Mg4ZnSe5 in R3m (-1.5% uniaxial strain along [1-100]) was studied in mBJ, where its calculated band-gap energy equals 3.22 eV.
Within GGA-PBEsol, triclinic WHfTiO<sub>6</sub> in P1 is found to have an avg. distance from Hf to its 4 NNs of 1.943 Å.
tetragonal bismuth oxyselenide in I4/mmm was studied in SevenNet-0 (machine-learned potential), where its formation energy from the elements equals -1.02 eV/atom. When it is measured, the formation enthalpy is -438 kJ/mol (give or take 0.035, at 298 K, from decomposition pressures).
Within HSE, In3AlP3As in Amm2 is found to have a calculated band-gap energy of 1.68 eV.
rhombohedral HgZnSeTe in R3m was studied in BEEF-vdW, where its formation energy from the elements equals -0.29 eV/atom.
Within HSE, rhombohedral InB<sub>5</sub>P<sub>6</sub> in R3 (remark: without LO-TO splitting) is found to have a highest-frequency Γ mode without LO–TO splitting of 792 1/cm.
Within HSE, Hf2ScCu3Al6 in C2/m is found to have an electronic DOS in a window of about ±0.4 eV centered on the Fermi energy of 0.300 states/eV per atom, a largest normal-mode wavenumber at the simulation cell's Brillouin-zone center of 380.8 1/cm and a ΔH<sub>mix</sub> relative to HfCuAl<sub>2</sub> (P4/mmm) and ScCuAl<sub>2</sub> (P4/mmm) of -5.335 meV/atom.
Within r²SCAN, orthorhombic Na<sub>2</sub>PdS<sub>2</sub> in Immm is found to have a m<sub>h</sub>* (harmonic average over directions) of 1.199 m_0.
tetragonal gallium sesquitelluride in I4<sub>1</sub>md was studied in GGA-PBEsol (remark: without LO-TO splitting), where its highest-frequency Γ mode without LO–TO splitting equals 253 1/cm.
Within TM, orthorhombic IrSi<sub>2</sub> in Cmce is found to have a cell volume per atom of 14.5 Å³ per atom.
Within r²SCAN, Ni2PdSn in P63/mmc is found to have a formation energy from the elements of -0.10 eV/atom.
MnAu7 in I4/mmm was studied in r²SCAN, where its cell volume per atom equals 17.3 Å³ per atom.
Mg2V2O7 in P-1 (+1.6% uniaxial strain along [100]) was studied in GGA-PBEsol, where its low-frequency dielectric constant equals 12.7. Experiment gives unstrained Mg2V2O7 (P-1) a static permittivity of 10.5 (polycrystal, microwave dielectric measurement).
rhombohedral Ca<sub>2</sub>Pt<sub>3</sub>Cu in R-3m was studied in r²SCAN, where its electronic DOS in a window of about ±0.4 eV centered on the Fermi energy equals 0.464 states/eV per atom.
Within GGA-PBEsol, cubic Rb<sub>2</sub>MgCdF<sub>6</sub> in Fm-3m (+2.25% biaxial strain in the (001) plane) is found to have a cell volume per atom of 15.6 Å³ per atom.
Within HSE, tetragonal LaAuIn<sub>5</sub> in P4/mmm (remark: without LO-TO splitting) is found to have a highest-frequency Γ mode without LO–TO splitting of 150 1/cm.
Within r²SCAN, SnSi5P8 in Pm (remark: doubtful: the result may have an error that comes from the set-up or the analysis) is found to have an average distance from the P site to its first coordination shell of 2.272 Å.
Within LDA, tetragonal Mg<sub>4</sub>CuAg in P4/mmm is found to have a calculated band-gap energy of 0.00 eV.
cubic SnAgGe in F-43m (on the lattice of SnPtGe) was studied in r²SCAN+rVV10, where its electronic DOS in a window of about ±0.2 eV centered on the Fermi energy equals 0.483 states/eV per atom.
Within rVV10, InSbTe3 in Cmc21 is found to have a formation energy from the elements of -0.17 eV/atom.
hexagonal NbIrZn in P-6m2 was studied in revTPSS, where its formation energy from the elements equals -0.34 eV/atom.
monoclinic KRbAuBr<sub>3</sub>I in Pm was studied in HSE, where its cell volume per atom equals 39.1 Å³ per atom.
KNa4CuO2Se in P4/mmm was studied in N12, where its elastic modulus C<sub>13</sub> equals 16.85 GPa, its elastic modulus C<sub>33</sub> equals 111.1 GPa, its elastic modulus C<sub>44</sub> equals 9.34 GPa, its ν<sub>H</sub> equals 0.288, its longitudinal sound velocity v<sub>l</sub> (polycrystalline) equals 4.698 km s⁻¹ and its aggregate shear-wave velocity V<sub>S</sub> equals 2.563 km s⁻¹.
Ag5H4F in C2/m was studied in GGA-PBEsol, where its formation energy from the elements equals -0.02 eV/atom.